Computed values

Formula & Symmetry & Case & Functional & Result & experiment \\
\hline
Cl$_{4}$Na$_{2}$Zn & I$\bar{4}$2m, #121 & - & r²SCAN+rVV10 & calculated lowest direct bandgap 5.14 eV & - \\
In2Sn17 & P1 & - & r²SCAN+rVV10 & min. optical phonon freq. (Γ point) 18 cm^-1; wavenumber of the highest vibrational mode at the Brillouin zone center with TO–LO splitting 199 cm^-1 & - \\
ThAsN & P4/nmm & - & r²SCAN+rVV10 & flat-surface solar absorptance 41 %; −ε$_{1}$/ε$_{2}$ at 1064 nm 3.69; optical reflectivity at a wavelength of 1064 nm 70 %; light transmittance τ$_{v}$ of a layer of thickness 10 nm under daylight illumination 85 %; variation of reflectance R with polarisation at 1064 nm 69 points & - \\
B$_{2}$O$_{6}$RbV & Pna2$_{1}$, #33 & - & r²SCAN & ion-clamped dielectric constant 3.31; min. optical phonon freq. (Γ point) 48 cm^-1; wavenumber of the highest vibrational mode at the Brillouin zone center with TO–LO splitting 1511 cm^-1 & - \\
AsCsSe$_{2}$ & P2$_{1}$/c, #14 & - & r²SCAN+rVV10 & calculated bandgap energy 1.95 eV & - \\
SrCu2Si2 & I4/mmm & - & r²SCAN & V/N 17.2 Å3/atom & volume 17.64 Å³/atom (diffraction) \\
PbCl2-type S$_{2}$Th & - & - & r²SCAN & off-diagonal share of κ$_{lat}$ at 300 K with the r2SCAN meta-GGA 7 %; ratio of largest to smallest principal lattice thermal conductivity at 300 K from the phonon Boltzmann equation at the r²SCAN level 1.24; worst-direction phonon thermal conductivity k$_{ph}$ at 300 K (Boltzmann transport, r2SCAN) 2.26 W/(m K); mode-averaged phonon linewidth normalized by frequency at 300 K with the r2SCAN meta-GGA 2.2 %; maximum directional lattice thermal conductivity at 300 K from the Boltzmann transport equation with r2SCAN 2.81 W/(m K); mean free path above which phonons carry half of the heat at 300 K (Boltzmann transport, r²SCAN) 21.7 nm & - \\
half-Heusler CdLiP & F$\bar{4}$3m, #216 & - & PBEsol, quasi-harmonic to first order & orientationally averaged linear TEC α at T = 300 K (GGA-PBEsol) 15.7 10⁻⁶/K; DFT-PBEsol average linear TEC in the range 300–1000 K 17.0 10⁻⁶/K; average Grüneisen parameter at 300 K (PBEsol) 1.35; PBEsol thermal pressure coefficient at 300 K 2.75 MPa/K & - \\
cubic O$_{3}$Sc$_{2}$ & Ia$\bar{3}$, #206 & - & r²SCAN+rVV10 & magnetic moment 0.00 μB per atom & - \\
F$_{3}$H$_{3}$MgO & R3, #146 & - & PBEsol & maximum longitudinal piezoelectric stress coefficient 0.23 C/m2; piezoelectric charge coefficient d$_{33}$ along the direction of its maximum 2.5 pC/N; piezoelectric voltage coefficient g$_{33}$ along the direction of its maximum 32.9 mV m/N; maximum shear piezoelectric coefficient 6.6 pC/N; hydrostatic piezoelectric charge coefficient 1.7 pC/N; max. k_t² 0.7 % & - \\
CaH$_{7}$Rh & Imm2, #44 & - & r²SCAN & ΔH$_{f}$ -0.33 eV atom⁻¹ & - \\
Na$_{2}$O$_{6}$TeTi & R3, #146 & temperature: 300 & Boltzmann equation in r²SCAN & lattice thermal conductivity (κ$_{xx}$ + κ$_{yy}$ + κ$_{zz}$)/3 at 300 K (r2SCAN, BTE) 5.90 W/(m K) & - \\
skutterudite Ru$_{4}$Sb$_{12}$Sr & - & - & r²SCAN & calculated bandgap energy 0.00 eV & band gap 0 eV (filled skutterudite, a metal, no gap) \\
CuInMoO$_{5}$ & C2, #5 & - & r²SCAN & magnetic moment 0.00 μB per atom & - \\
BaPd2S4 & P21/m & - & r²SCAN+rVV10 & magnetic moment 0.00 μB per atom & - \\
C$_{5}$Lu$_{3}$Nb$_{2}$ & R$\bar{3}$m, #166 & - & r²SCAN & magnetic moment 0.00 μB per atom & - \\
SSe$_{2}$Ta & P2$_{1}$/m, #11 & - & r²SCAN+rVV10, from the Fermi surface & average unscreened plasma frequency 5.12 eV & - \\
As$_{2}$BaFe$_{2}$ & I4/mmm, #139 & - & r²SCAN & calculated density 6.15 g/cm^3; decomposition energy ΔE$_{d}$ (compound minus competing phases) -90 meV/atom; cohesive energy 4.11 eV atom⁻¹ & - \\
AuPbBi & F-43m & - & r²SCAN & calculated density 11.84 g/cm^3; cohesive energy 2.88 eV atom⁻¹; density of states at the Fermi energy 0.339 per eV per atom & - \\
Zn3PI3 & P31 & - & r²SCAN+rVV10 & magnetic moment 0.00 μB per atom & - \\
GaO$_{2}$Pd & R$\bar{3}$m, #166 & - & PBEsol & resistivity ρ at 300 K 4.9 uOhm cm & - \\
CsH$_{2}$Li & P4/mmm, #123 & - & HSE06 & calculated bandgap energy 1.48 eV & - \\
ClIrO$_{2}$ & Cmcm, #63 & - & r²SCAN, for the best-conducting or the mean polarisation & lowest plasmon excitation energy (polarization-averaged or polarized along the best-conducting direction) 4.41 eV & - \\
AgI$_{2}$Li & I$\bar{4}$2d, #122 & - & r²SCAN & magnetic moment 0.00 μB per atom & - \\